DFT results

PBEsol gives WMoGe₂Si₂ [Cm, no. 8] a DOS within ~0.2 eV of EF of 0.143 states/eV per atom.

PET-MAD-S 1.6 (machine-learned potential) predicts that SnSiSe₄ [C2, no. 5] has a volume of 31.3 Å^3/atom.

RPBE predicts that KCaZrBiO₆ [F4̄3m, no. 216] (remark: doubtful: it includes the strain energy of another functional's geometry) has a formation energy of -1.96 eV atom⁻¹.

PBE+D3(BJ) gives Cd₃SSe₂ [R3, no. 146] ((0001) biaxial strain, ε = +2%) a direction-averaged hole mass mh (harmonic mean) of 0.203 m0.

PBE+SOC predicts that HgNiAs [P4/nmm, no. 129] (at 1.5 gigapascals) has a volume of 17.4 Å^3/atom.

In the lab, Mo (Im-3m) shows a C44 of 110 GPa (single crystal, 293 K, ultrasonic). r2SCAN predicts that Mo [Im-3m] has an elastic stiffness constant C44 of 101.8 GPa.

PBE gives RhCuAl₄ [Cmmm, no. 65] (remark: without LO-TO splitting) a highest Γ-point phonon frequency of 367 cm⁻¹.

r2SCAN gives sodium iron trifluoride [Cmcm, no. 63] (alternating spin-up and spin-down (110) planes) (remark: doubtful: it includes the strain energy of another functional's geometry) a ΔE relative to the FM-initialized calculation of 14.96 meV per Fe atom.

MACE-MPA-0 (machine-learned potential) gives hexagonal InGaO₃ an elastic stiffness constant C44 of 88.55 GPa, a Hill-averaged Poisson ratio of 0.309, a vL (polycrystal) of 6.289 km s⁻¹, a polycrystalline transverse sound velocity of 3.308 km s⁻¹ and a Debye temperature from elastic constants of 480.9 K.

Measurements on Pd (Fm-3m) find a C11 of 222.13 GPa (single crystal, 293 K, ultrasonic) and a C12 of 176 GPa (fcc, 298 K). AM05 gives face-centered cubic palladium a DOS within ~0.2 eV of EF of 2.098 states/eV per atom, an average vF of 2.924 10⁵ m/s, an elastic stiffness constant C11 of 252.1 GPa and an elastic stiffness constant C12 of 191.0 GPa.

Measurements on WMoS2Se2 (alloy, P63/mmc) find an optical gap of 1.74 eV (nanostructure, UV-Vis absorbance). r2SCAN predicts that WMoS₂Se₂ [P6̄m2, no. 187] ((0001) biaxial strain, ε = +3%) (remark: doubtful: the gap is so narrow that the bands may be crossed or inverted) has a theoretical minimum vertical band gap of 0.397 eV.

MACE-MPA-0 (machine-learned potential) gives Pb2CuIn [P4/mmm] (remark: without LO-TO splitting) a highest Γ-point phonon frequency of 101 cm⁻¹.

LDA gives GaAlAsSb [P3m1, no. 156] ((0001) biaxial strain, ε = +1%) an elastic strain energy of 2.257 meV per atom and an average in-plane stress (tensile positive) of 1.450 GPa.

r2SCAN gives TiV2NbO8 [Cmmm] (+2.4% biaxial strain in the (100) plane) a magnetic moment of 0.25 μB per atom.

PBE+D3(BJ) predicts that WMoSe₂Te₂ [Pm, no. 6] has a formation energy of -0.32 eV atom⁻¹.

HSE06@PBE gives InGa₃B₄O₁₂ [R32, no. 155] ((0001) biaxial strain, ε = -1.6%) a theoretical minimum vertical band gap of 4.515 eV.

SCAN gives Ti₆VSiC₄ [P6̄m2, no. 187] a magnetic moment of 0.10 μB per atom.

PBE0@PBE predicts that MgCd₄S₃Se₂ [Cm, no. 8] (with the lattice vectors of MgPb₄S₃Se₂) has a theoretical minimum vertical band gap of 2.382 eV.

MACE-MPA-0 (machine-learned potential) predicts that LaYAl₂O₆ [Fm3̄m, no. 225] has a formation energy of -3.40 eV atom⁻¹.

PBEsol predicts that MoW₃ [Fm3̄m, no. 225] (remark: doubtful: the k-mesh, or the interpolation on it, may be too coarse) has a DOS within ~0.2 eV of EF of 0.512 states/eV per atom and an average vF of 5.299 10⁵ m/s.

r2SCAN+rVV10 predicts that Mg2SSe [P-4m2] (+2% biaxial strain in the (001) plane, other dimensions held) has an elastic strain energy of 6.993 meV per atom and an average in-plane stress (tensile positive) of 2.244 GPa.

PBE predicts that a nanosheet of MoReS₄ (isotropic in-plane strain of +2.4%) has an electron work function of 4.38 eV.

PBE gives BNbO₄ [I4₁/amd, no. 141] (shear strain of +1.5% between the [110] and [001] directions) an average nearest-neighbor distance of 1.574 Å, a d_min(B–first shell) of 1.474 Å and a maximum first-shell B–neighbour separation r_max of 1.481 Å.

PBE gives a nanosheet of platinum disulfide (with the lattice vectors of PtSe₂) an E_vac − E_VBM of 6.24 eV.

PBE predicts that Ba₂SrTi₃O₉ [Cmmm, no. 65] (at 5 gigapascals) has a theoretical bandgap of 1.73 eV.

PBEsol gives CdZnTiSe₄ [I4̄, no. 82] ((001) biaxial strain, ε = -3%) a direction-averaged hole mass mh (harmonic mean) of 0.610 m0, an elastic strain energy of 8.252 meV per atom and an average in-plane stress (tensile positive) of -1.705 GPa.

In experiments on CoFe (Pm-3m), the bulk modulus is 188 GPa (300 K). LDA predicts that CoFe [P6̄m2, no. 187] has a bulk modulus of 330 GPa.

PBEsol+SOC gives hexagonal Ni₂In (at 10 gigapascals) (remark: doubtful: the average over energy may be far from the value at the Fermi level itself, and can even change the other way) a DOS within ~0.2 eV of EF of 0.622 states/eV per atom.

PBE+U gives Fe₃CoP₄O₁₆ [Pm, no. 6] a theoretical lowest unoccupied minus highest occupied band energy on the Brillouin-zone sampling grid (can exceed the band gap, 0 if smaller than 0.1 eV) of 1.25 eV.

PBE+D3(BJ) gives CdGa2SnO6 [P-3m1] (-2% biaxial strain in the (0001) plane) a strain perpendicular to the (0001) plane of 4.048 %.

PBEsol+SOC gives TiWSe2 [P-3m1] a DOS within ~0.2 eV of EF of 0.752 states/eV per atom and an average vF of 3.647 10⁵ m/s.

LDA gives VPt₂Si₃ [Pmc2₁, no. 26] ((001) biaxial strain, ε = +2%) a volume of 14.3 Å^3/atom.